First-principles data

PBEsol gives GaNiPtMn (F-43m, no. 216) a net magnetic moment μ of 1.04 μ_B/atom.
PBE+D3(BJ) gives WSTe (P63mc, no. 186) a Hill shear modulus of 49.08 GPa, a VRH Young's modulus of 116.0 GPa, an elastic tensor component C11 of 197.0 GPa, an elastic tensor component C12 of 33.51 GPa and an elastic tensor component C13 of 15.04 GPa.
PBE predicts that HfZrO4 (Pmmn) (+3% uniaxial strain along [010], other dimensions held) has a mean nearest-neighbour distance of 2.084 Å, a smallest first-neighbour distance of zirconium of 2.075 Å and a distance from zirconium to the furthest atom in its first coordination sphere of 2.104 Å.
r2SCAN predicts that Y3Si6N11 (P4bm) (at 12 GPa) has an a of 9.669 Å, a length of lattice vector c of 4.721 Å, a theoretical density of 4.434 g/cm3, a mean nearest-neighbour distance of 1.790 Å, a smallest first-neighbour distance of yttrium of 2.334 Å and a distance from yttrium to the furthest atom in its first coordination sphere of 2.474 Å.
HSE06@PBE gives CsCl-type cesium iodide (Pm-3m, no. 221) (at p = 3 GPa) a computed minimum direct band gap of 4.887 eV. In the lab, CsI (Pm-3m) at ambient pressure shows a band gap of 6.2 eV.
PBE predicts that Al5NbTi2 (Pmm2, no. 25) (under biaxial strain of -3% in the (100) plane, other dimensions fixed) has a mean nearest-neighbour distance of 2.718 Å, a smallest first-neighbour distance of aluminum of 2.685 Å and a distance from aluminum to the furthest atom in its first coordination sphere of 2.897 Å.
RPBE gives ZrSi2O6 (C2, no. 5) (+1% [100] uniaxial strain) (remark: doubtful) a CBM effective mass of 1.23 m_0.
PBE predicts that Al4Ni15Mo (P4/mmm, no. 123) has a net magnetic moment μ of 0.07 μ_B/atom.
HSE06+D4 predicts that In4P3Sb (R3m, no. 160) has a computed band-gap energy of 0.00 eV.
PBE+U gives V3YSrO7 (Cmm2, no. 35) an a of 11.29 Å, a lattice parameter b of 11.74 Å and a length of lattice vector c of 5.462 Å.
AM05 gives NiCoC2 (P4/mmm, no. 123) a formation energy per atom of 1.22 eV/atom.
PBEsol predicts that PbAgPtMn (P-43m, no. 215) has a theoretical density of 13.01 g/cm3, a mean nearest-neighbour distance of 2.784 Å and an a of 6.609 Å.